Simulation summary

Q: What does GGA-PBEsol give for Fe3C2 (space group Cmcm)?
A: The lattice parameter a is 2.771 Å, the b-axis lattice constant is 8.943 Å, the c lattice constant is 6.680 Å, the crystallographic density D_x is 7.687 g/cc and the mean NN distance is 1.908 Å.

Task: estimate the r²SCAN result for CsIBr (space group C2/m) (C2/m configuration, 100% heteroatomic pairs).
Answer: E − E(Cm order, 100% unlike pairs) -21.02 meV/atom

Task: estimate the r2SCAN0 result for In3GaAl4SbAs7 (space group Pm) (+3.6% biaxial strain in the (100) plane, other dimensions held).
Answer: calculated band gap 1.41 eV

Q: What does GGA-PBEsol give for Zn2IrMgO6 (space group R3) (pressurized to 5 GPa)?
A: The electronic density of states near the Fermi level (within about 0.2 eV) is 0.602 states/eV per atom.

Q: What does r2SCAN+D3(BJ) give for Zr2Hf2Se7Te (space group Pm) (under uniaxial strain of -1.5% in the [100] direction)?
A: The volume per atom is 25.9 A^3/atom.

Q: What does r²SCAN give for Lu4Pd5In (space group P4/mmm) (on the lattice of Sc4Pd5In)?
A: The mean NN distance is 2.838 Å and the average nearest-neighbor distance at the 8-coordinate Lu site is 2.866 Å.

Task: estimate the PBEsol+DMFT result for Co4FeTa (space group F-43m) (cell parameters taken from HfFeCo4).
Answer: long-time d-shell moment in the paramagnet (maximum over sites) 2.436 Bohr magnetons and highest instantaneous on-site magnetic moment of the d electrons 2.693 Bohr magnetons

Task: estimate the HSE result for SnBe2GePAs3 (space group P1) (pressurized to 1.5 GPa).
Answer: lattice parameter a 5.406 Å, b-axis lattice constant 5.408 Å, c lattice constant 6.639 Å, crystallographic density D_x 4.860 g/cc, mean NN distance 2.255 Å and d_min(Ge–first shell) 2.348 Å

Q: What does OFR2 give for IrRuO4 (space group Cmmm) (under uniaxial strain of +1% in the [010] direction)?
A: The volume per atom is 10.6 A^3/atom.

Task: estimate the GGA-PBEsol result for GdVO4 (space group I41/amd) (+1.5% uniaxial strain along [110]).
Answer: conduction-band effective mass 1.03 m0

Q: What does HSE06@PBE give for Al3GaB2N6 (space group P3m1) (pressurized to 2.5 GPa)?
A: The calculated direct gap E_g,dir is 5.097 eV.

Task: estimate the HSE result for LaMg4Ba3 (space group P4/mmm) (remark: doubtful: it includes the strain energy of another functional's geometry).
Answer: E_form -0.09 eV atom⁻¹

Task: estimate the EAM (force field) result for MoTaTi2 (space group P4/mmm).
Answer: volume per atom 17.0 A^3/atom

Task: estimate the HSEsol result for CsK5P2 (space group P3m1) (remark: doubtful).
Answer: directionally averaged hole effective mass (harmonic mean) 1.855 m0

Q: What does MVS give for Cd2AuPd5 (space group I4/mmm)?
A: The electronic density of states near the Fermi level (within about 0.2 eV) is 0.565 states/eV per atom.

Q: What does r²SCAN give for Al4SiC4 (space group P63mc) (-3% biaxial strain in the (0001) plane, other dimensions held)?
A: The calculated band gap is 1.38 eV.
Experiment gives unstrained Al4SiC4 (hexagonal, P63mc) a band gap of 2.4 eV (single crystal, UV-Vis-NIR transmittance).

Task: estimate the HSE result for CuPtF4 (space group Immm) (+3% axial strain along [100] at fixed cross-section).
Answer: calculated band gap 0.00 eV

Task: estimate the r²SCAN result for Pt6MnCr (space group P4/mmm).
Answer: lattice parameter a 3.909 Å, c lattice constant 7.800 Å, crystallographic density D_x 17.80 g/cc, mean NN distance 2.754 Å, d_min(Pt–first shell) 2.751 Å and maximum first-shell bond length around platinum 2.771 Å

Task: estimate the DFT-LDA result for Sn2SeTe (space group Pmn21) (under uniaxial strain of +2.4% in the [100] direction).
Answer: directionally averaged hole effective mass (harmonic mean) 0.293 m0

Q: What does r2SCAN+D3(BJ)-ATM give for C9H6FNO3S (space group P-1) (remark: doubtful)?
A: The directionally averaged hole effective mass (harmonic mean) is 3.983 m0.

Q: What does rMGGAC give for Ni4Y2MgSi3 (space group P-4m2) ((110) plane strained biaxially by +0.5%)?
A: The calculated band gap is 0.00 eV.

Task: estimate the DFT-LDA result for In4Mn4Nb3Ta5 (space group I4mm) (pressurized to 7.5 GPa).
Answer: calculated band gap 0.00 eV

Q: What does r²SCAN give for FePdO2 (space group R-3m) (remark: doubtful: the cell may not be fully relaxed)?
A: The electronic density of states near the Fermi level (within about 0.2 eV) is 0.531 states/eV per atom, the Fermi velocity averaged over the Fermi surface is 2.969 10⁵ m/s, the spin polarization P close to the Fermi level is 13.70 % and the largest local magnetic moment (spin contribution) is 3.910 Bohr magnetons.

Q: What does r²SCAN give for RbGeBi (space group P63mc)?
A: The E_form is -0.23 eV atom⁻¹.